{"compound": "ScCu2GaO4", "space_group": "P-3m1", "system": "under biaxial strain of -1.5% in the (0001) plane", "method": "r2SCAN meta-GGA", "volume [Å³ per atom]": 11.5}
{"compound": "ordered Hf0.5Ti0.5O2", "space_group": "Cm", "system": "[010] axis strained uniaxially by -1%", "method": "DFT (PBE)", "calculated smallest direct gap [eV]": 3.203}
{"compound": "NaLi2F3", "space_group": "P2/m", "method": "HSE06@PBE", "calculated smallest direct gap [eV]": 9.854}
{"compound": "WCS", "space_group": "C2/m", "system": "at 2.5 GPa", "method": "PET-MAD-S 1.6 (machine-learned potential)", "volume [Å³ per atom]": 11.6}
{"compound": "TaTiSi2", "space_group": "Cmmm", "system": "under biaxial strain of -1% in the (001) plane", "method": "PET-OMat-S (machine-learned potential)", "lowest optical phonon at the zone centre (negative if imaginary) [cm⁻¹]": -34.15}
{"compound": "pyrite-type HAlO2", "system": "[001] axis strained uniaxially by +1.6%", "method": "DFT (PBEsol)", "mean electron effective mass [electron masses]": 0.36}
{"compound": "In4Sb3N", "space_group": "P-43m", "method": "AM05", "volume [Å³ per atom]": 29.5}
{"compound": "rutile hafnium oxide", "method": "MACE-MPA-0+D3(BJ) (machine-learned potential)", "elastic Debye temperature [K]": 477.8, "observed": "HfO2 (P21/c): Debye temperature 484 K (polycrystal, from elastic constants, from sonic-resonance elastic moduli)"}